{"compound": "monoclinic H4Si3O4", "space_group": "P2_1/c, no. 14", "method": "r2SCAN+D4", "calculated energy band gap [eV]": 6.6}
{"compound": "alpha-Mn3O4", "method": "r2SCAN+U", "incompressibility [GPa]": 142, "experimental value": "bulk modulus = 132.6 GPa (synchrotron X-ray diffraction to 7.2 GPa)"}
{"compound": "tetragonal Pt7Cu2Zn11", "space_group": "P4/mmm, no. 123", "method": "DFT-r2SCAN", "mass density [g/cm3]": 13.23, "E_compound − E_competing phases [meV/atom]": 27, "cohesive energy per atom [eV per atom]": 3.67, "DOS at the Fermi level [per eV per atom]": 0.28}
{"compound": "trigonal BiScSnO6", "space_group": "P321, no. 150", "method": "r2SCAN+rVV10", "net magnetic moment μ [Bohr magnetons per atom]": 0.0}
{"compound": "trigonal SiSbH", "space_group": "P-3m1, no. 164", "method": "r2SCAN+D4", "calculated smallest direct band-gap energy Eg,dir [eV]": 2.29}
{"compound": "trigonal GaGeAsO6", "space_group": "P312, no. 149", "method": "r2SCAN+rVV10", "G [GPa]": 122, "Young modulus [GPa]": 309}
{"compound": "monoclinic Ba4Ti4Ge5O22", "space_group": "C2/m, no. 12", "system": "(20-1) facet", "method": "DFT-r2SCAN", "remark": "may be polar", "surface energy [J/m²]": 1.4}
{"compound": "orthorhombic Y3InSe6", "space_group": "Cmc2_1, no. 36", "method": "r2SCAN+rVV10", "net magnetic moment μ [Bohr magnetons per atom]": 0.0}